Calculated properties

tetragonal ordered CsCl0.5Br0.5 (P4/mmm, no. 123), under biaxial strain of -1.5% in the (001) plane by DFT-PBEsol → atomic volume 35.1 Å^3/atom
orthorhombic Ba2GaNbO6 (Pmm2, no. 25) by PET-OMAD-S (machine-learned potential) (remark: doubtful) → atomic volume 13.1 Å^3/atom
hexagonal cupric selenide, under biaxial strain of -0.75% in the (0001) plane by DFT-r2SCAN → atomic volume 19.7 Å^3/atom [experiment: unstrained CuSe (P63/mmc): volume = 19.31 Å³/atom (diffraction)]
rock-salt titanium(III) nitride, under biaxial strain of +1% in the (110) plane by DFT-PBEsol → atomic volume 9.5 Å^3/atom [experiment: unstrained TiN (Fm-3m): volume = 9.51 Å³/atom (diffraction)]
tetragonal LiVTaO4 (P4_322, no. 95) by PBE+U → atomic volume 11.8 Å^3/atom
MoWSSe3 (P3m1), +3% uniaxial strain along [0001] by GFN1-xTB (tight binding) (remark: doubtful: it relaxed to a cell whose proportions differ from the given one's by over 8%) → atomic volume 19.2 Å^3/atom
tetragonal chromium(III) tantalate (I4_1md, no. 109), under biaxial strain of +2.4% in the (110) plane by CHGNet 0.3.0 (machine-learned potential) → atomic volume 11.5 Å^3/atom
Ag2Au2TeSe (Amm2) by DFT-PBE → atomic volume 26.2 Å^3/atom
rhombohedral Mn2Ni4InGa (R-3m, no. 166) by PET-OMat-S (machine-learned potential) → atomic volume 13.0 Å^3/atom
B2 TiPd by DFT-PBE → atomic volume 16.0 Å^3/atom [experiment: volume = 16.08 Å³/atom (diffraction)]
Sn2SeTe (R-3m) by DFT-r2SCAN → atomic volume 29.5 Å^3/atom
rhombohedral titanium (R-3m, no. 166) by GFN1-xTB (tight binding) → atomic volume 18.3 Å^3/atom [experiment: Ti (P63/mmc): volume = 17.66 Å³/atom (diffraction)]